| Compound | Symmetry | Case | Theory | Remark | Result | expt. |
|---|---|---|---|---|---|---|
| hexagonal AlBNAs | P-6m2 | - | PBE+D3(BJ) | doubtful | reciprocal of the direction-averaged inverse hole effective mass 0.222 m_0 | - |
| tetragonal PdF2 | P4_2/mnm | on the lattice of NiF2 | PBEsol | - | density of states within about 0.2 eV of the Fermi energy 0.653 states/eV per atom | - |
| orthorhombic AgCu2Sn | Pmn2_1 | +1% biaxial strain in the (001) plane | PBEsol | doubtful | elastic strain energy 1.415 meV per atom | - |
| Fe2Co3Ni3 | P4mm | +3% biaxial strain in the (001) plane | EAM (force field) | - | elastic strain energy 5.030 meV per atom; average in-plane stress (σxx + σyy)/2 (tensile > 0) 1.705 GPa | - |
| CuHfTiBi3 | Pmm2 | - | r²SCAN | - | density of states within about 0.2 eV of the Fermi energy 0.655 states/eV per atom | - |
| orthorhombic TaTiO4 | Cmmm | on the lattice of TaNbO4 | PBE | - | net magnetic moment μ 0.09 μ_B/atom | - |
| cubic Ba2PrSbO6 | Fm-3m | - | PBEsol | - | average volume per atom 15.6 Å3/atom | - |
| rock-salt CrN | Fm-3m | - | PBE | not the ground state; doubtful | average volume per atom 9.0 Å3/atom | volume = 8.92 Å³/atom (diffraction) |